Simulation summary

When GdInPd2 in Fm-3m is calculated with r2SCAN, the volume per atom is 19.6 Å³ per atom. When it is measured, the volume is 19.27 Å³/atom (diffraction).
We ran r2SCAN on Hf2MoNi in P4/mmm and found that its electric field gradient (EFG) Vzz at hafnium nuclei is 9.95 ×10²¹ V/m², its EFG asymmetry parameter η at the Hf site is 0.00, its unsigned quadrupole coupling constant (QCC) of Hf is 811 MHz, its highest nuclear quadrupole resonance frequency of hafnium is 174 MHz, its electric field gradient (EFG) Vzz at molybdenum nuclei is 7.26 ×10²¹ V/m² and its EFG asymmetry parameter η at the Mo site is 0.00.